{"formula": "NaInO2", "sg": "P63/mmc", "case": "on the lattice of NaYO2", "xc": "DD-PBE0+SOC", "computed E_gap [eV]": 3.6, "experimental value": "unstrained NaInO2 (R-3m): band gap 3.9 eV (powder)"}
{"formula": "Al2BP3", "sg": "P3m1, #156", "xc": "DFT-r2SCAN", "computed E_gap [eV]": 1.4}
{"formula": "CdZn3S2Se2", "sg": "R3m", "xc": "GW (G₀W₀@HSE06)", "computed E_gap [eV]": 2.2}
{"formula": "F6Tl2Zr", "sg": "P-3m1, #164", "case": "+1% biaxial strain in the (0001) plane", "xc": "GLLB-SC", "computed E_gap [eV]": 8.0}
{"formula": "Pb2Se3Sn", "sg": "P2_1/m, #11", "xc": "DFT-HSE06", "computed E_gap [eV]": 0.2, "experimental value": "Pb2Se3Sn (alloy, Fm-3m): band gap 0.1 eV (film, doped, 2 K, infrared Landau-level magneto-spectroscopy)"}
{"formula": "Ga4In2PSb5", "sg": "P3m1", "case": "+1.2% biaxial strain in the (11-20) plane", "xc": "DFT-r2SCAN", "computed E_gap [eV]": 0.0}
{"formula": "Fr2AgInCl6", "sg": "Fm-3m", "xc": "DFT-HSE06", "computed E_gap [eV]": 2.5}
{"formula": "BaBi2Ca2", "sg": "P-3m1, #164", "xc": "DFT (LDA)", "computed E_gap [eV]": 1.0}
{"formula": "SSe7Sn4", "sg": "R3m, #160", "xc": "PBEsol+D3(BJ)", "computed E_gap [eV]": 0.3}
{"formula": "AlYZr2", "sg": "P4/mmm, #123", "xc": "DFT-HSE06", "computed E_gap [eV]": 0.0}
{"formula": "Ba2O6PdTi", "sg": "Fm-3m, #225", "case": "on the lattice of Ba2ZrPdO6", "xc": "DFT-PBEsol", "computed E_gap [eV]": 0.4}
{"formula": "strontium hexafluorogermanate", "sg": "Fm-3m, #225", "case": "-1.2% biaxial strain in the (111) plane", "xc": "DD-r²SCANH+SOC", "computed E_gap [eV]": 13.5}
{"formula": "STO", "sg": "R3c, #161", "xc": "evGW0@r²SCAN", "computed E_gap [eV]": 4.1, "experimental value": "SrTiO3 (cubic perovskite): band gap 3.3 eV (stated as direct at zone centre)"}
{"formula": "Ag2Al3Ni", "sg": "P4/mmm, #123", "xc": "HSE12s", "computed E_gap [eV]": 0.0}
{"formula": "Cs2TeCl4IBr", "sg": "I4mm", "xc": "DFT-HSE06", "computed E_gap [eV]": 2.6}
{"formula": "Ge3Si8Sn", "sg": "P3m1, #156", "xc": "HISS+SOC", "computed E_gap [eV]": 0.6}
{"formula": "Al4NbZr", "sg": "F-43m, #216", "case": "-0.5% biaxial strain in the (001) plane", "xc": "DFT-HSE06", "computed E_gap [eV]": 0.0}
{"formula": "Rh2NiCu4", "sg": "I4/mmm", "xc": "DFT-r2SCAN", "computed E_gap [eV]": 0.0}
{"formula": "As4Ga2Sr3", "sg": "C2/m, #12", "xc": "DFT-HSE06", "remark": "doubtful", "computed E_gap [eV]": 0.4}
{"formula": "FePdPtTa", "sg": "I-4m2, #119", "xc": "mBEEF", "computed E_gap [eV]": 0.0}
{"formula": "Mg3S3Se2Zn2", "sg": "R3m, #160", "xc": "DFT-HSE06", "computed E_gap [eV]": 3.2}
{"formula": "MgAs2", "sg": "I4122", "xc": "DFT-HSE06", "computed E_gap [eV]": 1.5}
{"formula": "AuAlSe2", "sg": "R-3m", "case": "on the lattice of AuAlS2", "xc": "DFT (LDA)", "computed E_gap [eV]": 0.7}
{"formula": "Al2AsB2N2Sb", "sg": "Cm, #8", "xc": "DFT-PBEsol", "computed E_gap [eV]": 0.0}